PET-OMAD-S (machine-learned potential) run on orthorhombic CaBr2 finished: volume per atom = 31.9 Å³ per atom; vs expt.: volume = 32.74 Å³/atom (diffraction)
PBEsol run on hafnium molybdenum carbide HfMoC2 (R-3m, no. 166) finished: volume per atom = 11.0 Å³ per atom
PBE run on zinc tin oxide ZnSnO3 (R32, no. 155) finished: volume per atom = 11.9 Å³ per atom
PBEsol run on Cd2TiSnO6 (R3), -0.8% biaxial strain in the (0001) plane finished: volume per atom = 12.3 Å³ per atom
MACE-MPA-0 (machine-learned potential) run on lithium nickel tungsten oxide Li2NiW2O8 (P-1, no. 2), (010) biaxial strain, ε = -1.5% finished: volume per atom = 10.8 Å³ per atom; vs expt.: unstrained Li2NiW2O8 (P-1): volume = 10.34 Å³/atom (diffraction)
vdW-DF-cx run on barium titanium niobium oxide Ba2TiNbO6 (P4/mmm, no. 123), [100] axis strained uniaxially by -2% finished: volume per atom = 13.1 Å³ per atom
PBEsol run on VBaO2S (Pmm2, no. 25) finished: volume per atom = 16.9 Å³ per atom
LDA run on LiCa2LaTi4O12 (I4/mmm) finished: volume per atom = 11.1 Å³ per atom
SevenNet-0 (machine-learned potential) run on ordered Sc0.8In0.2N (R-3m, no. 166) finished: volume per atom = 11.7 Å³ per atom
PBEsol run on indium gallium aluminum oxide InGa2AlO6 (R3, no. 146), [0001] axis strained uniaxially by +1.5% finished: volume per atom = 10.2 Å³ per atom
SCAN run on anatase TiO2 (I4_1/amd, no. 141), [110] axis strained uniaxially by -1% finished: volume per atom = 11.4 Å³ per atom; vs expt.: unstrained TiO2 (I41/amd): volume = 12.01 Å³/atom (diffraction)
PET-OMAD-S+D3(BJ) (machine-learned potential) run on zinc-blende MgSe (F-43m, no. 216) finished: volume per atom = 25.3 Å³ per atom
PBE run on Fe6GeSi (P4/mmm), -1% biaxial strain in the (001) plane finished: volume per atom = 11.7 Å³ per atom
CHGNet 0.3.0 (machine-learned potential) run on HfGeO4 (Pmn2_1, no. 31) finished: volume per atom = 11.2 Å³ per atom; vs expt.: HfGeO4 (I41/a): volume = 10.34 Å³/atom (diffraction)
PBE run on ordered Hf0.25Zr0.75O2 (P-42m, no. 111) finished: volume per atom = 11.5 Å³ per atom
TPSS run on GeSi3C3Sn (P3m1), at 3 GPa finished: volume per atom = 13.9 Å³ per atom
PET-MAD-S 1.6+D3(BJ) (machine-learned potential) run on Sn3S2Se4 (R3), at 1.5 GPa finished: volume per atom = 24.0 Å³ per atom
PBE+U run on lithium copper vanadium fluoride LiCuVF6 (P321, no. 150) finished: volume per atom = 11.2 Å³ per atom
MACE-MPA-0 (machine-learned potential) run on GeBiSbTe4 (R3m, no. 160), (0001) biaxial strain, ε = -2% finished: volume per atom = 30.8 Å³ per atom
GFN1-xTB (tight binding) run on Ge3Si (P3m1) finished: volume per atom = 23.7 Å³ per atom
PBE+D3(BJ) run on In4Te2SeS (P3m1) finished: volume per atom = 31.6 Å³ per atom
GFN1-xTB (tight binding) run on ordered AlP0.375As0.625 (Pm, no. 6), [001] axis strained uniaxially by -2.4% finished: volume per atom = 21.3 Å³ per atom
vdW-DF run on PbSn4Se5 (I4/mmm) finished: volume per atom = 31.1 Å³ per atom
vdW-DF-cx run on vacancy-ordered double perovskite SnCs2Cl6 finished: volume per atom = 31.0 Å³ per atom; vs expt.: volume = 30.77 Å³/atom (diffraction)
optB88-vdW run on aluminum oxide Al2O3 (R3m, no. 160) finished: volume per atom = 9.2 Å³ per atom; vs expt.: Al2O3 (R-3c): volume = 8.47 Å³/atom (diffraction)
PBEsol run on Nb2CAs MAX phase (P6_3/mmc, no. 194) finished: volume per atom = 14.0 Å³ per atom
PBE run on ZrHfSnSrO6 (R3m, no. 160), (0001) biaxial strain, ε = -1.5% finished: volume per atom = 14.4 Å³ per atom
MACE-MPA-0 (machine-learned potential) run on titanium tin sulfide TiSn3S8 (R-3m, no. 166) finished: volume per atom = 22.9 Å³ per atom
PBE+D3(BJ) run on HfCSi2Te8 (P3m1, no. 156) finished: volume per atom = 53.7 Å³ per atom
PET-MAD-S 1.6 (machine-learned potential) run on Nb2VN3 (P-3m1), at 1.5 GPa finished: volume per atom = 10.0 Å³ per atom
MACE-MPA-0 (machine-learned potential) run on strontium zirconium hafnium oxide Sr2ZrHfO6 (Pmm2, no. 25) finished: volume per atom = 14.6 Å³ per atom
PBEsol run on Ga2NAs (Cm, no. 8) finished: volume per atom = 16.4 Å³ per atom